When undoped SnMnAg2S4 (monoclinic) is measured, the band gap is 2.0 eV. Calculations on substitutional Sb on the Sn site (SbSn) in SnMnAg₂S₄ (I4̄, No. 82) (1 in every 4 substituted) with r2SCAN+rVV10 yield a calculated widest gap near the Fermi level of 0.252 eV and a calculated gap between filled and empty levels of 0.000 eV.
Experimentally, undoped ZnS (8H, P63mc) has a band gap of 3.83 eV. With SCAN0, we obtain for substitutional Ru on the Zn site (RuZn) (site 2 of 4) in 8H-ZnS (P6₃mc, No. 186) (1 in every 24 substituted) (remark: doubtful: the run may have ended in a false, metastable or unconverged electronic or spin state) a calculated widest gap near the Fermi level of 1.246 eV and a calculated gap between filled and empty levels of 0.000 eV.
With PBE0-1/3, we obtain for AlIn₆P₅Sb₂ (R3m, No. 160) a calculated widest gap near the Fermi level of 1.360 eV and a calculated gap between filled and empty levels of 1.360 eV.
Experimentally, undoped MgGeO3 (Pbca) has an optical gap of 5.68 eV (polycrystal, 295 K, diffuse reflectance). With r2SCAN+D3(BJ)-ATM, we obtain for substitutional P on the O site (PO) (4-fold site) in CaIrO3-type MgGeO₃ (1 in every 18 substituted) a calculated widest gap near the Fermi level of 1.234 eV and a calculated gap between filled and empty levels of 1.234 eV.
With HSE06, we obtain for substitutional P on the Se site (PSe) (next to 2 Pt and 1 Te) in Pt₂SSe₂Te (P2₁, No. 4) (12.5% P doping) (remark: doubtful: the run may have ended in a false, metastable or unconverged electronic or spin state) a calculated widest gap near the Fermi level of 1.042 eV, a calculated gap between filled and empty levels of 0.000 eV, a net spin moment of the cell of 0.250 μB and a largest spin moment on one atom of 0.055 μB.
Experiment gives GeO2 (P42/mnm) a band gap of 4.68 eV (rutile). With LDA (VWN), we obtain for rutile GeO2 (P42/mnm) a calculated widest gap near the Fermi level of 1.699 eV and a calculated gap between filled and empty levels of 1.699 eV.
Calculations on CdZn3S2Te2 (Cm) with r2SCAN yield a calculated widest gap near the Fermi level of 0.479 eV and a calculated gap between filled and empty levels of 0.479 eV.
In experiments on undoped Cu3N (Pm-3m), the band gap is 1.75 eV. With HSE06, we obtain for substitutional Cr on the Cu site (CrCu) in anti-ReO3 Cu₃N (4.17% Cr doping) a calculated widest gap near the Fermi level of 0.508 eV, a calculated gap between filled and empty levels of 0.508 eV and a net spin moment of the cell of 5 μB.